Calculated properties

compound, symmetry, theory, remark, result, experiment
triclinic CaGe2O5, -, evGW0 from r2SCAN, -, minimum direct band gap (evGW0) 5.83 eV, -
Lu2ZnMnO6, P21/c, DFT-r2SCAN, -, crystal density 8.84 g/cm^3; signed distance to the hull of all other phases (positive above) 10 meV atom⁻¹; E_coh 5.94 eV/atom, -
HfNb2Al, P4_2/mmc, DFT-r2SCAN, -, magnetic moment 0.00 μ_B/atom, -
rock salt beryllium oxide, -, DFT-r2SCAN, -, volume 5.9 Å^3/atom, BeO (P63mc): volume = 6.90 Å³/atom (diffraction)
DyPtCuGe2, I-4m2, DFT-PBE, -, crystal density 10.51 g/cm^3; signed distance to the hull of all other phases (positive above) 25 meV atom⁻¹; density of states at the Fermi energy 0.35 per eV per atom, -
K7NbSiSe8, P-4, DFT-r2SCAN, -, magnetic moment 0.00 μ_B/atom, -
Na5Fe3Ru2O10, C2/m, DFT-r2SCAN, the magnetic order is undecided, magnetic moment 0.00 μ_B/atom, -
AgI, R3m, r2SCAN+D4, -, E_form -0.19 eV/atom, AgI (phase not stated): formation enthalpy = -61.84 kJ/mol (298 K)